Calculated properties

At the PBEsol level, a 2D slab of Ta2PtSe6 shows an E_vac − EF of 5.0 eV. At the PBEsol level, monoclinic Pb4Sr2Te3Se3 (space group C2/m, monoclinic) shows a ΔEf of -0.9 eV/atom. According to PBEsol, cubic SiC2N4 (space group Pn-3m, cubic) has a volume per atom of 21 Å3/atom. According to SOGGA, the Va_Al⁰ defect (next to 1 As and 3 P) in trigonal Al2In2P3As (space group P3m1, trigonal) (supercell of 32 atoms) (remark: doubtful: the moment doesn't fit the electron count, so bands are partly filled on this k-mesh) has a total spin magnetic moment of the cell of 1.515 μB and a maximum local spin moment of 0.155 μB. At the r²SCAN level, Ni2AgAl3 (space group P4/mmm) shows a density of states within about 0.2 eV of the Fermi energy of 0.306 states/eV per atom. At the r²SCAN level, the (11-20) surface of Co2Pd2Ni3 (space group R3m) (6.4 Å film) shows a density of states within about 0.2 eV of the Fermi energy of 0.822 states/eV per atom, a spin polarisation of the electronic states near the Fermi level of -62.92 % and a maximum local spin moment of 2.192 μB. According to SevenNet-l3i5 (machine-learned potential), rhombohedral Ni3CuIrTa (space group R3m, rhombohedral) has an incompressibility of 202 GPa. At the PBEsol level, the Pt_Ni defect (site 4 of 4) in tetragonal Ni9GeSb2 (space group P4/mmm, tetragonal) (5.56% Pt substitution) shows a density of states within about 0.4 eV of the Fermi energy of 0.690 states/eV per atom. According to r²SCAN, the (100) face of tetragonal Fr4OCl2 (space group I4/mmm, tetragonal) (slab thickness = 11.6 Å) has an IP of 2.1 eV. At the PBEsol level, N substituting for S (site 2 of 3) in Cu3AsS4 (space group Pmn21) (1 in 16) shows an energy of substitution of 1.7 eV. At the SevenNet-l3i5 (machine-learned potential) level, tetragonal FeCd4OSe4 (space group I-4, tetragonal) shows a volume per atom of 25 Å3/atom. According to HISS, the (110) surface of BaMgH4 (space group Cmcm) (3.9 Å film) (remark: doubtful: it includes the strain energy of another functional's geometry) has a surface formation energy of 0.5 J m⁻². According to LDA, tetragonal Ru2Ti3 (space group P4/mmm, tetragonal) has a theoretical E_gap of 0.0 eV. At the PBEsol level, trigonal Bi2SrO6 (space group P-31m, trigonal) shows a volume per atom of 16 Å3/atom. Measurements on Bi2SrO6 (P-31m) find a volume of 15.77 Å³/atom (diffraction). According to HSE06, the (010) face of monoclinic Ag4La5 (space group C2/m, monoclinic) (slab thickness = 8.0 Å) has a density of states within about 0.2 eV of the Fermi energy of 0.890 states/eV per atom. At the LDA level, the Va_Sc⁰ defect (13-fold site) in tetragonal RhSc4Mg3 (space group P4/mmm, tetragonal) (supercell of 32 atoms) (remark: doubtful: a missing or small moment may come from starting with too little spin, or none) shows a total spin magnetic moment of the cell of 0.006 μB and a maximum local spin moment of 0.001 μB. At the vdW-DF-cx level, hexagonal Al6AuCuLa6Si4 (space group P-62m, hexagonal) (remark: doubtful: it includes the strain energy of another functional's geometry) shows a mixing energy relative to La3CuAl3Si2 and La3AuAl3Si2 in the P-62m structure of -1.291 meV/atom. At the BEEF-vdW level, the Cu_Ni defect (site 2 of 2) in monoclinic NiCoFeB3 (space group Cm, monoclinic) (substituted fraction x = 1/6) shows a density of states within about 0.4 eV of the Fermi energy of 0.473 states/eV per atom, a spin polarisation of the electronic states near the Fermi level of -6.81 %, a total spin magnetic moment of the cell of 6.493 μB and a maximum local spin moment of 1.234 μB. According to rVV10, triclinic HgPF6Br (space group P1, triclinic) has a Hill shear modulus of 7.20 GPa, a VRH Young's modulus of 19.69 GPa and a Voigt-Reuss-Hill Poisson ratio ν_VRH of 0.368. According to mBEEF, orthorhombic TiCrAgS4 (space group I2_12_12_1, orthorhombic) has a maximum local spin moment of 2.998 μB. According to HSE12, the Ge_Si defect in tetragonal Ta2TiSi2 (space group P4/mbm, tetragonal) (substituted fraction x = 1/12) has a density of states within about 0.4 eV of the Fermi energy of 0.202 states/eV per atom. At the PET-OMAD-S (machine-learned potential) level, the (100) surface of MgGaAs (space group C2) (11.1 Å film) shows a surface formation energy of 0.5 J m⁻². At the SOGGA level, monoclinic CaSb7Te6 (space group Pm, monoclinic) (closely spaced impurity pair) shows a theoretical HOMO-LUMO gap of 0.000 eV. According to PBEsol, the Nb_Co defect in CsCl-type CoSi (space group Pm-3m, cubic) (6.25% Nb substitution) has a lattice parameter a of 2.792 Å, a ⟨d⟩ from the doped site to its 8 NNs of 2.505 Å and a relative change in mean atomic volume of 3.495 %. According to HSE06, the (100) face of tetragonal MoGaO4F (space group P4/nmm, tetragonal) (slab thickness = 6.8 Å) has an IP of 9.4 eV. At the r²SCAN+D3(BJ)-ATM level, the (110) face of monoclinic Nb8TaTi2 (space group C2/m, monoclinic) (slab thickness = 8.6 Å) shows a theoretical E_gap of 0.0 eV. According to v2-sregTM, orthorhombic Al2RhLa (space group Cmcm, orthorhombic) has a density of states within about 0.2 eV of the Fermi energy of 0.594 states/eV per atom. At the PET-OMat-S (machine-learned potential) level, monoclinic Hf2TeSe (space group Pc, monoclinic) shows a ΔEf of -0.8 eV/atom. At the r²SCAN level, a neutral Sn-on-Rh antisite in RhPtPdSn (space group Pmmm) (32-atom cell) shows a density of states within about 0.4 eV of the Fermi energy of 0.548 states/eV per atom. According to SOGGA, the (11-20) face of rhombohedral FeCuSb (space group R3m, rhombohedral) (slab thickness = 4.1 Å) has a net spin moment of 1.0 μ_B/atom. At the HSE06 level, the Va_Au⁰ defect in orthorhombic AuRh2La2 (space group Cmmm, orthorhombic) (25-atom supercell, elemental reference states) (remark: doubtful: it includes the strain energy of another functional's geometry) shows a formation enthalpy of 1.8 eV. At the r²SCAN level, a neutral Se vacancy (site 3 of 3) in Cd4Se3Te (space group Pm) (32-atom cell, from the pure elements) shows a formation enthalpy of 3.0 eV.